Compound, Space group, Theory, Volume [Å³ per atom], experiment
gupeiite (triiron silicide), -, GGA-PBEsol, 10.6, volume 11.24 Å³/atom (diffraction)
LaPdIn intermetallic, "P-62m, #189", PET-OMat-S (machine-learned potential), 24.7, -
Sc2BiSbTe6, "Cm, #8", HSE06+D3, 32.3, -
Mg2Au3Ag3Hg intermetallic, "Cm, #8", r2SCAN meta-GGA, 17.8, -
NiFe, P2/m, MEAM (force field), 11.5, NiFe (P4/mmm): volume 11.49 Å³/atom (diffraction)
lithium orthoniobate, "Pmn2_1, #31", r2SCAN meta-GGA, 11.2, "Li3NbO4 (C2/m): volume 9.48 Å³/atom (300 K, diffraction)"
ordered Sr0.5Ca0.5S, "I4_1/amd, #141", MACE-MPA-0 (machine-learned potential), 25.7, -
silver orthotellurate, "R-3, #148", MACE-MPA-0 (machine-learned potential), 15.3, -
RaAgSF, P4/nmm, PET-MAD-S 1.6 (machine-learned potential), 23.1, -
Ta2Mo3CrN6 (tantalum molybdenum chromium nitride), "C2/m, #12", r2SCAN meta-GGA, 10.0, -
SrSiVBiO8, "P3, #143", GGA-PBEsol, 13.3, -
Rh2NiPtGe2, P-4m2, vdW-DF2, 17.0, -